## cubic SrTiO3 [Pm-3m]
r²SCAN0 results
theoretical VBM–CBM gap: 4.4 eV
measured: band gap = 3.1 eV (powder, diffuse reflectance)

## trigonal Hg3SO6 [P3_121], +2.4% isotropic strain within the (0001) plane
HSE06@PBE results
theoretical VBM–CBM gap: 1.8 eV

## InScAl4N6 [P3m1]
DFT-PBEsol results
theoretical VBM–CBM gap: 1.6 eV

## rhombohedral BaTiO3 [R3m], -3.6% uniaxial strain along [1-100]
DFT-HSE06 results
theoretical VBM–CBM gap: 3.9 eV
measured: unstrained BaTiO3 (perovskite, P4mm): band gap = 3.3 eV (approximate)

## hexagonal ordered TiSi0.5Ge0.5 [P-6m2], -2.4% (0001) biaxial strain, out-of-plane dimension fixed
DFT-PBEsol results
theoretical VBM–CBM gap: 0.0 eV

## orthorhombic LiNbO3 [Amm2]
DFT-PBEsol results
theoretical VBM–CBM gap: 2.4 eV
measured: LiNbO3 (R3c): band gap = 3.76 eV (powder, diffuse reflectance)

## tetragonal YSc2In3N6 [P4mm], P4mm configuration, 40% heteroatomic pairs
DFT-HSE06 results
theoretical VBM–CBM gap: 1.6 eV

## fluorite-type SrCl2, Pbcn starting configuration
DFT-PBE results
theoretical VBM–CBM gap: 5.5 eV
measured: band gap = 7.5 eV (Cl K and L2)

## tetragonal HfVNi2 [P4/mmm]
DFT-PBE results
theoretical VBM–CBM gap: 0.0 eV

## tetragonal Mg2SnSiN4 [I-4]
PBE+D3 results
theoretical VBM–CBM gap: 2.3 eV

## cinnabar-type HgO
r²SCAN+D3(BJ) results
theoretical VBM–CBM gap: 1.4 eV
measured: HgO (Pnma): band gap = 2.2 eV

## MnCo7 [P4/mmm], -1.2% biaxial strain in the (001) plane
DFT-PBE results
theoretical VBM–CBM gap: 0.0 eV

## tetragonal PtPd2NiSi4 [P4mm], -3.6% (001) biaxial strain, out-of-plane dimension fixed
DFT-PBEsol results
theoretical VBM–CBM gap: 0.0 eV

## orthorhombic ordered Sn0.125Si0.875 [Amm2], +2% isotropic strain within the (001) plane
WC results
remark: doubtful: the gap is so narrow that the bands may be crossed or inverted
theoretical VBM–CBM gap: 0.1 eV

## orthorhombic PtMo3Te8 [Pmm2]
r²SCAN+SOC results
theoretical VBM–CBM gap: 0.0 eV

## tetragonal CsRbPb2Br6 [P4/mmm], lattice parameters set to CsRbPb2Cl6 values
DFT-PBEsol results
remark: doubtful
theoretical VBM–CBM gap: 0.7 eV